Task: estimate the HSE06 with spin-orbit coupling result for BaBiO2Cl (Cmcm).
Answer: difference between the direct and fundamental band gaps (HSE06+SOC) 0.03 eV and HSE06 band gap reduction due to spin-orbit coupling 0.29 eV

Q: What does r²SCAN give for O3-NaRhO$_2$?
A: The elastic shear modulus is 76 GPa and the modulus of elasticity is 192 GPa.

Task: estimate the r²SCAN result for LiMoIr$_6$ (P4/mmm).
Answer: theoretical density 18.68 g/cc, cohesive energy per atom 6.49 eV atom⁻¹ and electronic density of states at the Fermi level N(E$_F$) 0.714 per eV per atom

Q: What does r²SCAN give for Zr5Pb3P (P63/mcm)?
A: The theoretical density is 9.32 g/cc, the ΔE vs. competing phases is -61 meV atom⁻¹, the cohesive energy per atom is 5.20 eV atom⁻¹ and the electronic density of states at the Fermi level N(E$_F$) is 0.48 per eV per atom.

Q: What does HSE give for Zn2BeO3 (Cmc21)?
A: The theoretical bandgap is 3.94 eV.

Task: estimate the r2SCAN+rVV10 result for Li$_2$BC (R3m).
Answer: cell volume per atom 9.9 Å³/atom

Q: What does r2SCAN with independent particles and HSE06's gap give for MgTi$_2$O$_2$(AsO$_4$)$_2$ (P2$_1$/c)?
A: The ion-clamped dielectric constant within the independent-particle approximation (IPA) is 3.53, the Abbe number V$_d$ is 32.7, the difference in optical absorption threshold between polarizations is 0.13 eV and the absorption coefficient at 589 nm is 0.00 per μm.

In the lab, Ca2TiSiO6 (Fm-3m) shows a volume of 10.17 Å³/atom (diffraction).
Q: What does r²SCAN give for double perovskite Ca$_2$TiSiO$_6$?
A: The cell volume per atom is 10.2 Å³/atom.

Task: estimate the r²SCAN result for Heusler Cu$_2$TiAl.
Answer: r2SCAN square-wire resistivity ρ (w = 8 nm, T = 300 K) 25.0 uOhm cm

In experiments on TeO2 (P41212), the cohesive energy is 241.8 kcal/mol. In experiments on TeO2 (phase not stated), the density is 5.91 g/cm³ (one of two forms listed, form not named).
Task: estimate the r²SCAN result for TeO$_2$ (P$\bar{4}$2$_1$m).
Answer: theoretical density 5.00 g/cc, ΔE vs. competing phases 7 meV atom⁻¹ and cohesive energy per atom 3.70 eV atom⁻¹

Task: estimate the HSE result for Si$_2$SBr$_2$ (Cmcm).
Answer: theoretical minimum direct band gap 1.58 eV

Q: What does PBEsol, Reuss's bound at 300 K give for TmHg (Pm-3m)?
A: The B$_R$ (300 K, PBEsol) is 76 GPa.

Task: estimate the r2SCAN+rVV10, averaged at 300 K result for Tl$_2$HgZnS$_4$ (P3m1).
Answer: average hole effective mass 0.69 m_0

Q: What does r2SCAN, of the electrons alone give for TiWO2F6 (Amm2)?
A: The refractive index anisotropy (Δn) is 0.249 and the real part of the refractive index is 1.822.

Q: What does rev-vdW-DF2 give for SiAsCl (Pmn2$_1$)?
A: The cell volume per atom is 24.9 Å³/atom.

Task: estimate the r²SCAN result for Ca$_2$LaPd (Pnma).
Answer: cell volume per atom 32.2 Å³/atom

Q: What does r2SCAN+rVV10 give for NaScH$_4$ (P4/mmm)?
A: The theoretical density is 1.92 g/cc, the ΔE vs. competing phases is 113 meV atom⁻¹, the cohesive energy per atom is 2.85 eV atom⁻¹ and the electronic density of states at the Fermi level N(E$_F$) is 0.08 per eV per atom.

Task: estimate the HSE result for LiSGaF (LiSrGaF$_6$) (P$\bar{3}$1c).
Answer: theoretical minimum direct band gap 9.07 eV

Q: What does GGA-PBE give for Sc$_3$ZrS$_4$ (Pm$\bar{3}$m)?
A: The theoretical density is 4.14 g/cc, the ΔE vs. competing phases is 87 meV atom⁻¹, the cohesive energy per atom is 5.61 eV atom⁻¹ and the electronic density of states at the Fermi level N(E$_F$) is 0.59 per eV per atom.

Task: estimate the r2SCAN+rVV10 result for KIBr4 (I4/mcm).
Answer: magnetization M 0.00 μB/atom

Task: estimate the r²SCAN result for ThIr2Al (R-3m).
Answer: magnetization M 0.00 μB/atom

Q: What does r²SCAN give for brizziite (NaSbO$_3$)?
A: The high-frequency dielectric constant ε$_∞$ is 3.11.

Task: estimate the r2SCAN+U+rVV10 result for Cs2SnVBr6 (Fm-3m).
Answer: cell volume per atom 34.0 Å³/atom

When BaPt2Cd4 (P42/mnm) is measured, the volume is 22.34 Å³/atom (293 K, diffraction).
Task: estimate the r²SCAN result for BaPt$_2$Cd$_4$ (P4$_2$/mnm).
Answer: cell volume per atom 22.7 Å³/atom

Q: What does r2SCAN+rVV10 give for HgIn$_2$TaSe$_2$ (P$\bar{6}$m2)?
A: The spectral width of the hyperbolic region is 0.27 eV, the chroma √(a*² + b*²) is 6, the CIE 1976 lightness (L*) is 81, the a* (redness/greenness) is 0.00, the b* is 6 and the minimum plasma energy over polarizations is 2.11 eV.

Q: What does r2SCAN+rVV10 give for Cu$_2$PtBr$_6$ (R$\bar{3}$)?
A: The magnetization M is 0.00 μB/atom.

Task: estimate the r2SCAN with spin-orbit coupling result for Rh$_6$PbAs$_4$ (P$\bar{6}$m2).
Answer: Fermi-surface-averaged spin splitting in r²SCAN 45 meV

Task: estimate the LDA result for Pd$_2$TeSe$_6$ (R$\bar{3}$).
Answer: magnetization M 0.00 μB/atom

Q: What does r²SCAN give for DyIrSi3 (I4mm)?
A: The formation enthalpy is -0.83 eV atom⁻¹.

Q: What does isotropic Eliashberg theory in PBEsol give for NaCuH$_3$ (Pm$\bar{3}$m)?
A: The superconducting transition temperature from isotropic Eliashberg theory is 3.4 K.

Q: What does r²SCAN give for Cs$_4$Na$_3$Ac$_7$O$_{14}$ (R$\bar{3}$m) (remark: without LO-TO splitting)?
A: The highest optical phonon frequency at Γ is 412 cm^-1.

Task: estimate the r2SCAN+rVV10 result for NbV$_2$O$_6$(PO$_4$) (P4/n).
Answer: magnetization M 0.00 μB/atom